formula	symmetry	case	theory	calculated VBM–CBM gap [eV]	experiment
L21 GdCu2In	-	-	MS-PBEl	0.00	-
RbTlPdF3Br	Pm	biaxially strained by +2% in the (001) plane	DD-r²SCANH	4.61	-
TiAu4Ag	C2/m	-	optB88-vdW	0.00	-
Pb6S5Se	C2/m	-	r²SCAN+SOC	0.16	-
Ba3Y4O9	R3	-	DD-RSH-CAM	6.41	band gap 5.59 eV (powder, diffuse reflectance)
SrCuGe3	I4mm	-	OFR2	0.00	-
L12 Au3Cu	-	-1.5% axial strain in the [111] direction	WC	0.00	unstrained Au3Cu (ordered L1_2, Pm-3m): band gap 0 eV (metallic, no gap)
KBaAs	F-43m	on the lattice of KBaP	DD-r²SCANH	2.08	-
Ba4Hf3O10	I4/mmm	at a pressure of 8 GPa	r²SCAN0	6.40	-
cupric oxide	P4_2/mmc	-	vdW-DF-cx	0.00	-
Na3MnH6	R-3	-3.6% (11-20) biaxial strain, out-of-plane dimension fixed	DFT (LDA)	0.00	-
Ir5Ni	P4/mmm	+2% biaxial strain in the (110) plane	DFT-r2SCAN	0.00	-
Ga3P2As	P3m1	-	DFT-HSE06	2.11	-
Hf2SnS2Se4	P3m1	+1% uniaxial strain along [11-20]	GLLB-SC	0.97	-
NbCo4Al	F-43m	+1.5% uniaxial strain along [001], other dimensions held	DFT (LDA)	0.00	-
ordered Ta0.5Nb0.5Co3	Fm-3m	biaxially strained by +3% in the (110) plane	DFT-PBEsol	0.00	-
ordered Sr0.25Ca0.75O	Pm-3m	+3% (001) biaxial strain, out-of-plane dimension fixed	DFT-HSE06	4.91	-
Mg2SnGeN4	Pmn2_1	-1% axial strain in the [100] direction	r²SCAN+D3(BJ)-ATM	1.96	-
K2SrSnS4	I-42m	-	TASK	3.78	-
SrZnInCdGa	C2	-	DFT-HSE06	0.00	-
TiNi5	Cmmm	-1% uniaxial strain along [001]	DFT-HSE06	0.00	-
Li3AgCl4	I-42m	-	PBEsol+D3	3.81	-
TaCo2Al2	Fmmm	-	DFT-HSE06	0.00	-
SrGa3Si	I4mm	on the lattice of SrAl3Si	DFT-HSE06	0.00	-